Computed values

Q: What does DFT-PBE give for rock-salt ScN (Fm-3m) (+1.2% uniaxial strain parallel to [110])?
A: The volume per atom is 11.6 Å³/atom.
When unstrained ScN (Fm-3m) is measured, the volume is 11.46 Å³/atom (diffraction).

Q: What does DFT-PBEsol give for MoHf2C3 (P63mc) (+3% uniaxial strain parallel to [11-20])?
A: The volume per atom is 14.3 Å³/atom.

Q: What does rev-vdW-DF2 give for TiSn3S7Se (P3m1) (-4.5% uniaxial strain parallel to [11-20])?
A: The volume per atom is 22.0 Å³/atom.

Task: estimate the SevenNet-0 (machine-learned potential) result for Pb3SiO8 (C2/m).
Answer: volume per atom 12.8 Å³/atom

Task: estimate the DFT-r2SCAN result for AlN (F-43m).
Answer: volume per atom 10.5 Å³/atom
As measured, AlN (P63mc) has a volume of 10.43 Å³/atom (diffraction).

Task: estimate the DFT (LDA) result for Pd2SnGe (Pmn21) (-1% uniaxial strain along [100]).
Answer: volume per atom 16.9 Å³/atom

Task: estimate the PET-OMat-S (machine-learned potential) result for TaZr2C3 (I4/mmm).
Answer: volume per atom 12.4 Å³/atom

Q: What does PBE+U give for orthorhombic HoFeO3?
A: The volume per atom is 11.4 Å³/atom.
Experiment gives HoFeO3 (Pnma) a volume of 11.22 Å³/atom (diffraction).

Task: estimate the r²SCAN+D3(BJ)-ATM result for ordered W0.5Mo0.5Se2 (Pmmn) (+1% uniaxial strain parallel to [010]).
Answer: volume per atom 21.0 Å³/atom

Q: What does vdW-DF-cx give for AlB2-type HfB2?
A: The volume per atom is 9.8 Å³/atom.
Measurements on it find a volume of 9.90 Å³/atom (diffraction).

Task: estimate the DFT-PBE result for K2NaCl3 (P-3m1) ((0001) plane strained biaxially by -0.75%).
Answer: volume per atom 28.6 Å³/atom

Q: What does r²SCAN+rVV10 give for InBP2 (P-3m1)?
A: The volume per atom is 16.9 Å³/atom.

Task: estimate the DFT-PBE result for GeSi2C2Sn (Cm) ((100) plane strained biaxially by +0.75%).
Answer: volume per atom 15.7 Å³/atom

Task: estimate the rigid-ion Morse (force field) result for Zr2TiO6 (P-3m1).
Answer: volume per atom 10.7 Å³/atom

Task: estimate the DFT-r2SCAN result for ordered CdS0.5Se0.5 (Pmn21).
Answer: volume per atom 27.1 Å³/atom

Task: estimate the DFT-PBE result for SiZrO4 (P-4m2).
Answer: volume per atom 10.6 Å³/atom
Experiment gives SiZrO4 (I41/amd) a volume of 10.97 Å³/atom (diffraction).

Q: What does DFT-PBEsol give for MoGa4 (Immm)?
A: The volume per atom is 16.8 Å³/atom.

Task: estimate the PET-OMat-S (machine-learned potential) result for LiPbTiH6 (F-43m).
Answer: volume per atom 11.7 Å³/atom

Q: What does DFT-PBEsol give for beta-quartz SiO2 (-0.75% uniaxial strain parallel to [1-100])?
A: The volume per atom is 13.8 Å³/atom.
Experimentally, unstrained SiO2 (P6222) has a volume of 13.23 Å³/atom (diffraction).

Q: What does DFT-PBEsol give for IrCu (P63/mmc)?
A: The volume per atom is 13.0 Å³/atom.

Task: estimate the DFT-PBE result for alpha-Sn (Fd-3m).
Answer: volume per atom 37.2 Å³/atom
Experiment gives it a volume of 34.19 Å³/atom (diffraction).

Q: What does PET-OMAD-S (machine-learned potential) give for B4PAsSb2 (Cm)?
A: The volume per atom is 15.0 Å³/atom.

Task: estimate the DFT-PBE result for ZnO ((0001) plane strained biaxially by -1.6%).
Answer: volume per atom 12.0 Å³/atom
Experiment gives unstrained ZnO (P63mc) a volume of 11.90 Å³/atom (293 K, diffraction).

Task: estimate the rev-vdW-DF2 result for NbPI (P-6m2) (external pressure of 1 GPa).
Answer: volume per atom 22.4 Å³/atom